Computed values

With MACE-MPA-0 (machine-learned potential), we obtain for rhombohedral magnesium bismuth oxide MgBiO3 [R-3] ((10-10) plane strained biaxially by +1%) (remark: without LO-TO splitting) a top zone-centre optical mode of 523 1/cm.
Calculations on rhombohedral cadmium(II) sulfide (CdS) [R3m] with DFT (PBEsol) (remark: without LO-TO splitting) yield a top zone-centre optical mode of 295 1/cm. Experiment gives CdS (F-43m) a highest zone-centre phonon of 246 cm⁻¹ (film, 4.1 nm, 100 K, in situ resonant Raman).
Calculations on tetragonal As4In5Sb [I-4m2] (+1.6% strain applied along the [001] axis) with DFT (PBEsol) (remark: without LO-TO splitting) yield a top zone-centre optical mode of 217 1/cm.
Calculations on tetragonal AsB5N2P2 [I-4m2] (-2% strain applied along the [001] axis) with r2SCAN meta-GGA (remark: without LO-TO splitting) yield a top zone-centre optical mode of 950 1/cm.